Computed values

Q: What does DFT (r2SCAN) give for CuAlSiSe$_{4}$ (I$\bar{4}$, #82)?
A: The dominant Raman mode frequency is 186 cm⁻¹, the percent area of the most intense Raman band is 31, the Raman efficiency (strongest line) is 1500 ×10⁻⁹ per cm per sr, the total Raman scattering efficiency is 4700 ×10⁻⁹ per cm per sr and the orientationally averaged clamped-ion permittivity is 6.59.

Task: estimate the DFT (r2SCAN) result for PtSn$_{4}$ (Ccce, #68).
Answer: avg. on-site spring constant k of Pt 120 N/m and avg. on-site spring constant k of Sn 84 N/m

Q: What does r²SCAN with spin–orbit coupling give for hole carriers in Ba$_{3}$In(BO$_{3}$)$_{3}$ (R$\bar{3}$, #148) (remark: The holes are so heavy that they may hop rather than move in bands, which the calculation assumes)?
A: The Seebeck coefficient α for a doping density of 1e+18/cm³ at 900 K is 845 μV K⁻¹, the Seebeck coefficient α for a doping density of 1e+19/cm³ at 900 K is 647 μV K⁻¹, the Seebeck coefficient α for a doping density of 1e+20/cm³ at 900 K is 448 μV K⁻¹ and the Seebeck coefficient α for a doping density of 1e+21/cm³ at 900 K is 247 μV K⁻¹.

Q: What does r²SCAN with spin–orbit coupling give for CB electrons in KHTeOF$_{4}$ (P2$_{1}$, #4)?
A: The Seebeck coefficient α for a doping density of 1e+18/cm³ at room temperature is -561 μV K⁻¹, the Seebeck coefficient α for a doping density of 1e+19/cm³ at room temperature is -364 μV K⁻¹, the Seebeck coefficient α for a doping density of 1e+20/cm³ at room temperature is -178 μV K⁻¹ and the Seebeck coefficient α for a doping density of 1e+21/cm³ at room temperature is -58 μV K⁻¹.

Q: What does r²SCAN with spin–orbit coupling give for hole carriers in TlAgI$_{2}$ (I4/mcm, #140)?
A: The Seebeck coefficient α for a doping density of 1e+18/cm³ at 600 K is 702 μV K⁻¹, the Seebeck coefficient α for a doping density of 1e+19/cm³ at 600 K is 505 μV K⁻¹, the Seebeck coefficient α for a doping density of 1e+20/cm³ at 600 K is 316 μV K⁻¹ and the Seebeck coefficient α for a doping density of 1e+21/cm³ at 600 K is 148 μV K⁻¹.

Task: estimate the r²SCAN and r²SCAN+rVV10 result for tellurite (TeO$_{2}$).
Answer: optical dielectric constant 4.54, ionic dielectric constant 8.85, refractive index 2.13, birefringence 0.381, optical reflectivity at photon energies below E$_{g}$ 0.130 and electronic dipole polarizability 5.92 Å³ per formula unit
When it is measured, the refractive index is 2.18 (tellurite, orthorhombic, at 671 nm) and the size of the birefringence is 0.35 (tellurite, single crystal, at 671 nm). When TeO2 (alpha, tetragonal paratellurite, P41212) is measured, the electronic permittivity is 5.38 (single crystal, along c, 300 K, FT-IR reflectance).

Q: What does r²SCAN+U give for Sr$_{2}$FeRhO$_{6}$ (R$\bar{3}$, #148) (T/K = 300)?
A: The third-order force as a percentage of the second-order force for classical thermal displacements is 16, the 4ph percentage of the scattering rate of heat-carrying modes is 18 and the percent of lattice heat conduction due to interband phonon tunneling is 18.

Task: estimate the DFT (r2SCAN) result for Tl$_{2}$BeF$_{4}$ (Pnma, #62).
Answer: wavenumber of the most intense infrared band 788 cm⁻¹, integrated IR intensity (strongest peak) 650 km/mol, infrared intensity sum 2550 km/mol and highest LO frequency of the IR-active modes 864 cm⁻¹